Calculated properties

magnesium zinc indium selenide MgZn₂In₂Se₆ (P1, No. 1), (100) biaxial strain, ε = +2% / revPBE0 / computed E_gap: 2.64 eV
Ba₂Ca₂Au₄As₃P (Cm, No. 8), 3 GPa / HISS / computed E_gap: 0.00 eV
titanium tin carbide Ti₃SnC (Pm-3m, No. 221) / r²SCAN / computed E_gap: 0.00 eV
Ge₉C (R3m, No. 160), ε_[0001] = +0.8%, uniaxial / r²SCAN / computed E_gap: 0.00 eV
NiLi7 (Fm-3m), on the lattice of NiAg7 / HSE / computed E_gap: 0.00 eV
Pd3TeS4Se (R3) / r2SCAN+D3(BJ) / computed E_gap: 0.00 eV
Pd-Pt compound PdPt (C2/m, No. 12) / r2SCAN+D3(BJ) / computed E_gap: 0.00 eV
Mg-Zn-In compound Mg₄Zn₂In (R-3m, No. 166) / HSEsol / computed E_gap: 0.00 eV
ZnScGaSe2STe (P1) / r²SCAN / computed E_gap: 1.92 eV
Zr-W-Nb compound ZrWNb₂ (Fm-3m, No. 225) / HSE / computed E_gap: 0.00 eV
Ag₂CdGeTe₂Se₂ (C2, No. 5), (100) biaxial strain, ε = -1.5% / HSE12 / computed E_gap: 1.02 eV
cesium rubidium lithium antimonide CsRbLi₄Sb₂ (Pmm2, No. 25) / LDA / computed E_gap: 0.82 eV
sulfur(IV) oxide (SO₂) (P2₁2₁2₁, No. 19), 8 GPa / vdW-DF-C09 / computed E_gap: 1.62 eV
1T-niobium ditelluride (P-3m1, No. 164), ε_[11-20] = +2.25%, uniaxial / HSE06+D3(BJ) / computed E_gap: 0.00 eV; vs measured: unstrained NbTe2 (C2/m): band gap = 0 eV (a metal, no gap)
W3MoCo2 (Fmm2), on the lattice of Nb3MoCo2 / r²SCAN / computed E_gap: 0.00 eV
LuCuAl (P63/mmc) / HISS+SOC / computed E_gap: 0.00 eV
MgZn₂S₂Te (P3m1, No. 156), same cell size and shape as CdZn₂S₂Te / TASK / computed E_gap: 1.83 eV
Ta-Mo-Co compound TaMoCo₄ (F-43m, No. 216) / GGA-PBEsol / computed E_gap: 0.00 eV
Ruddlesden-Popper Sr₃Fe₂O₆ (I4/mmm, No. 139), [001]–[110] shear strain: +3% / HSE (remark: not the ground state; doubtful) / computed E_gap: 1.26 eV
ceria (cerium(IV) oxide) (Fm-3m, No. 225) / TASK / computed E_gap: 2.42 eV; vs measured: band gap = 3.2 eV (cubic)
beryllium mercury zinc sulfide Be₂Hg₂ZnS₅ (I-4m2, No. 119), uniaxial [110] strain of -3.6%, laterally clamped / HSE / computed E_gap: 2.08 eV
Hf3TiAl2C2 (P3m1) / r2SCAN+SOC / computed E_gap: 0.00 eV
HfZr3Pd2 (P4mm) / HSE / computed E_gap: 0.00 eV
mercury indium selenide HgInSe (P-6m2, No. 187) / MVS / computed E_gap: 0.00 eV